hexagonal CsAs4N3O6 (P6/mmm) / SOGGA / relative permittivity ε_r (electronic contribution, averaged over directions) 3.541 / strong-absorption onset (α = 10 μm⁻¹) 3.809 eV / R at 589 nm 12.82 % / refractive index at 589 nm 2.115 / imaginary part of the refractive index at 589 nm 0.000 / refractive index at 193 nm 1.986
monoclinic Ge3Si (C2/m) / r2SCAN meta-GGA / average volume per atom 22 Å³ per atom
Nb4PbGaC2 (P-6m2) / WC / R at 589 nm 51.12 % / refractive index at 589 nm 3.598 / imaginary part of the refractive index at 589 nm 2.882 / refractive index at 193 nm 1.781 / imaginary part of the refractive index at 193 nm 2.576
Ba2Pt4CuGe3 (P-4m2), on the lattice of Ba2Au4CuGe3 / r2SCAN meta-GGA / mean nearest-neighbour (NN) spacing 2.774 Å / avg. 1NN shell distance (Pt site) 2.629 Å
KTlInTiCl6 (R3), -1% biaxial strain in the (11-20) plane / HSE06 hybrid DFT / net spin moment 0.1 μ_B/atom
trigonal strontium magnesium lithium arsenide (Sr3Mg2Li2As4) (P-3m1) / PET-OMat-S+D3(BJ) (machine-learned potential) / C44 41.47 GPa / ν_VRH 0.189 / isotropic aggregate V_P 4.902 km/s / v_t (polycrystal) 3.035 km/s / Debye temperature from elastic wave velocities 347.8 K
orthorhombic lanthanum platinum germanide (LaPtGe2) (Cmcm), uniaxially strained by +2.4% along [010] / SevenNet-l3i5 (machine-learned potential) / average volume per atom 22 Å³ per atom
NaPb4Ta3O12 (Im-3m), on the lattice of NaBa4Ta3O12 / HSE06 hybrid DFT / calculated electronic band gap 3.4 eV
monoclinic Ge4SSe3 (Pm), uniaxially strained by +1% along [010] / r2SCAN+rVV10 / average electron effective mass 0.26 m_0
LuAuOS (Cmme) / DFT (PBEsol) / D_calc 10.50 g/cm3 / mean nearest-neighbour (NN) spacing 2.298 Å / lattice parameter a 5.458 Å / unit-cell parameter b 5.464 Å / c-axis lattice parameter 8.908 Å / ⟨d_NN⟩ (Lu site, 4-fold coordination) 2.208 Å
rhombohedral platinum selenide (PtSe) (R-3m) / r2SCAN+rVV10 / density of states within about 0.2 eV of the Fermi energy 0.503 states/eV per atom / mean Fermi velocity ⟨v_F⟩ 6.768 10⁵ m/s / Voigt–Reuss–Hill shear modulus 30.33 GPa / VRH Young's modulus 79.65 GPa / C11 153.6 GPa / C12 75.63 GPa
tetragonal ZrPdAg intermetallic (I4mm) / WC / density of states within about 0.2 eV of the Fermi energy 0.471 states/eV per atom / mean Fermi velocity ⟨v_F⟩ 4.519 10⁵ m/s
Li2CaPbCl6 (R3), +3% uniaxial strain along [0001] / PET-OMAD-S (machine-learned potential) / average volume per atom 24 Å³ per atom
tetragonal Ti3Au intermetallic (P4/mmm) / r2SCAN+rVV10 / density of states within about 0.2 eV of the Fermi energy 1.020 states/eV per atom / mean Fermi velocity ⟨v_F⟩ 1.942 10⁵ m/s
monoclinic C2H2Cl4 (P21/c) / SevenNet-0+D3(BJ) (machine-learned potential) / average volume per atom 17 Å³ per atom [lab value: volume 18.25 Å³/atom (150 K, diffraction)]
trigonal Ge3Sn8C (P3m1), +1.5% biaxial strain parallel to (0001) / HSE06 hybrid DFT / calculated electronic band gap 0.0 eV
cubic NbMoRuIr intermetallic (F-43m) / PET-OMat-S (machine-learned potential) / formation enthalpy 0.1 eV atom⁻¹
TiAgAl3 (P3m1), at 5 GPa / PBEsol+DMFT / largest paramagnetic-state d-shell local moment at long times 0.265 Bohr magnetons / maximum equal-time d-shell moment 1.710 Bohr magnetons / ratio of the quasiparticle effective mass to the band mass 1.164
monoclinic ZrNbSe3Te (Pm) / optB88-vdW / density of states within about 0.4 eV of the Fermi energy 0.526 states/eV per atom
tetragonal CdTaNi2 intermetallic (P4/mmm) / DFT (PBEsol) / average volume per atom 15 Å³ per atom
CHCl3 (P63), at 3 GPa / TASK (remark: doubtful) / reciprocal of the direction-averaged inverse hole effective mass 3.293 m_0
trigonal Zr4S2Se5Te (P3m1), +1.5% biaxial strain parallel to (0001) / r2SCAN+D3(BJ) / average volume per atom 26 Å³ per atom
orthorhombic Ge2H6O2Te (Cmcm) / rVV10 (remark: without LO-TO splitting) / highest optical phonon frequency at Γ 2129 cm⁻¹
monoclinic zirconium titanium selenide (ZrTiSe4) (P2/m), -3% biaxial strain parallel to (001) / r2SCAN+rVV10 / density of states within about 0.2 eV of the Fermi energy 0.134 states/eV per atom